Calculated properties

Within HSE06@PBE, the (111) surface of Cs2HfCl6 (Fm-3m) (17.8 Å film) is found to have an electron affinity χ of 1.97 eV. Within rSCAN, neutral antisite silicon on the carbon sublattice (Si_C) in Si5C3 (#215) (32-atom cell, Si-rich) (remark: doubtful: it includes the strain energy of another functional's geometry) is found to have an E_f of 1.29 eV. As measured, bulk LiNbO3 (R3c) has an optical gap of 3.8 eV (single crystal, approximate, absorption edge at 330 nm). The (10-11) surface of ilmenite-type LiNbO3 (R-3) (17.3 Å film) was studied in vdW-DF2, where its computed band gap equals 3.60 eV. YSc4AlIn2N8 (#6) was studied in PBEsol, where its computed band gap equals 0.83 eV. Within PBE, Na2LiAlF6 (#225) is found to have a Poisson's ratio (Hill) of 0.257, a polycrystalline P-wave velocity of 5.951 km/s, a vt (polycrystal) of 3.403 km/s and an elastic Debye temperature θD of 504.3 K. Sn4S5Te2Se (Cm) was studied in PET-OMat-S (machine-learned potential), where its arithmetic mean of the Voigt and Reuss shear moduli equals 18.71 GPa, its isotropic Young's modulus in the Voigt–Reuss–Hill (VRH) scheme equals 47.47 GPa, its Γ-point frequency of the computational cell's topmost phonon branch equals 292.8 cm-1, its formation energy referenced to the R3m phases of Sn4S5Se3 and Sn4S5Te3 equals 4.503 meV/atom, its Poisson's ratio (Hill) equals 0.269 and its polycrystalline P-wave velocity equals 3.476 km/s. In experiments on bulk Os (P63/mmc), the band gap is 0 eV (a metal, no gap). The (10-10) surface of Os (P63/mmc) (11.8 Å film) was studied in PBEsol, where its computed band gap equals 0.00 eV. In experiments on undoped Si3N4 (amorphous), the band gap is 5.0 eV (stoichiometric). A sulfur atom occupying a nitrogen lattice site (S_N) (site 1 of 2) in β-Si3N4 (1 in 24) was studied in HSE06, where its computed widest gap in the density of states around EF equals 3.496 eV, its computed gap between the highest occupied and lowest unoccupied levels equals 0.927 eV, its net spin magnetisation per cell equals 1 μ_B and its maximum spin magnetic moment on a single atom equals 0.037 μ_B.